Q: What does GGA-PBEsol give for C4HfNbSi2 (P3m1) (uniaxial strain ε = +1.5% along [0001])?
A: The mean atomic volume is 12.7 A^3/atom.

Q: What does PET-MAD-S 1.6 (machine-learned potential) give for zinc-blende InN (under 3 GPa pressure)?
A: The mean atomic volume is 15.3 A^3/atom.
Measurements on InN (P63mc) at ambient pressure find a volume of 15.39 Å³/atom (diffraction).

Q: What does r²SCAN give for Th2CeO6 (Immm)?
A: The mean atomic volume is 14.2 A^3/atom.

Task: estimate the SevenNet-l3i5 (machine-learned potential) result for ordered Cd0.25Zn0.75S0.5Se0.5 (P3m1) (ε_biax = -3.6% in the (0001) plane).
Answer: mean atomic volume 22.2 A^3/atom

Q: What does SevenNet-l3i5 (machine-learned potential) give for Ga2InBAs4 (Pm)?
A: The mean atomic volume is 22.4 A^3/atom.

Q: What does GGA-PBEsol give for ordered Al0.5Ga1.5O3 (Cm) (ε_biax = +2% in the (010) plane)?
A: The mean atomic volume is 10.5 A^3/atom.

Q: What does MACE-MPA-0 (machine-learned potential) give for CHfNW (R3m) (under 15 GPa pressure)?
A: The mean atomic volume is 10.6 A^3/atom.

Task: estimate the PET-OMAD-S (machine-learned potential) result for SiTi (Cmmm) (ε_biax = -4.5% in the (001) plane).
Answer: mean atomic volume 13.3 A^3/atom

Task: estimate the MACE-MPA-0+D3(BJ) (machine-learned potential) result for O4ScTa (Cmc2_1) (uniaxial strain ε = +1.2% along [100]).
Answer: mean atomic volume 12.8 A^3/atom

Q: What does r²SCAN give for LiRh (P-6m2) (ε_biax = -2% in the (0001) plane)?
A: The mean atomic volume is 12.6 A^3/atom.

Q: What does GGA-PBE give for TiBi2S6 (Fdd2) (+1.5% biaxial strain in the (001) plane)?
A: The mean atomic volume is 36.7 A^3/atom.

Q: What does r²SCAN give for AgAlSSe (I2_12_12_1)?
A: The mean atomic volume is 22.8 A^3/atom.

Task: estimate the GGA-PBEsol result for Cu2CdSnO4 (I4mm).
Answer: mean atomic volume 12.3 A^3/atom

Q: What does PET-OMat-S (machine-learned potential) give for O3SZr2 (Pmm2) (ε_biax = +1% in the (001) plane)?
A: The mean atomic volume is 17.1 A^3/atom.

Q: What does Stillinger-Weber (force field) give for ordered Cd0.5Zn0.5Te (P6_3mc)?
A: The mean atomic volume is 31.0 A^3/atom.

Q: What does r²SCAN+rVV10 give for 1T-HfSe2 (P-3m1)?
A: The mean atomic volume is 25.2 A^3/atom.

Task: estimate the non-SCC DFTB (tight binding) result for low cristobalite (O2Si) (ε_biax = -1.5% in the (001) plane).
Answer: mean atomic volume 13.0 A^3/atom
When unstrained O2Si (P41212) is measured, the volume is 14.27 Å³/atom (diffraction).

Task: estimate the PBEsol+D3 result for Mg5O6Zn (C2/m).
Answer: mean atomic volume 9.3 A^3/atom

Task: estimate the MACE-MPA-0 (machine-learned potential) result for CuZr (Cm) (+1.6% uniaxial strain along [100]).
Answer: mean atomic volume 17.9 A^3/atom

Task: estimate the GGA-PBEsol result for LaO6Ti2Y (P4/mmm) (under 6 GPa pressure).
Answer: mean atomic volume 11.3 A^3/atom

Task: estimate the GGA-PBE result for ordered SrHf0.5Zr0.5O3 (P4/mmm).
Answer: mean atomic volume 14.4 A^3/atom

Task: estimate the GGA-PBE result for Ti3Ta3Al2C4 (P-3m1).
Answer: mean atomic volume 13.1 A^3/atom

Task: estimate the GGA-PBE result for HfO6Si2 (C222).
Answer: mean atomic volume 17.5 A^3/atom

Q: What does SevenNet-0 (machine-learned potential) give for CuGaInNaO4 (P3m1)?
A: The mean atomic volume is 13.5 A^3/atom.

Q: What does GGA-PBE give for C2GaV (P3m1) (ε_biax = +1% in the (0001) plane)?
A: The mean atomic volume is 12.7 A^3/atom.

Q: What does GGA-PBEsol give for Sr3GaNbO7 (I4mm) (+2% biaxial strain in the (001) plane)?
A: The mean atomic volume is 13.7 A^3/atom.

Q: What does GGA-PBEsol give for La5Si3 (I4/mcm)?
A: The mean atomic volume is 26.7 A^3/atom.
Experimentally, La5Si3 (I4/mcm) has a volume of 28.05 Å³/atom (diffraction).

Task: estimate the GGA-PBEsol result for ordered In0.8Al0.2As (Cm) (uniaxial strain ε = +3% along [010]).
Answer: mean atomic volume 27.4 A^3/atom

Q: What does GGA-PBEsol give for TaW6 (C2/m) (ε_biax = -3.6% in the (001) plane)?
A: The mean atomic volume is 15.3 A^3/atom.

Task: estimate the PET-OMAD-S (machine-learned potential) result for AlB2N3 (Cm).
Answer: mean atomic volume 8.6 A^3/atom

Q: What does GGA-PBE give for CrMn3Te4 (C2/m)?
A: The mean atomic volume is 23.0 A^3/atom.

Task: estimate the PET-OMat-S (machine-learned potential) result for Cl7Ga4 (R-3m) (under 6 GPa pressure).
Answer: mean atomic volume 22.4 A^3/atom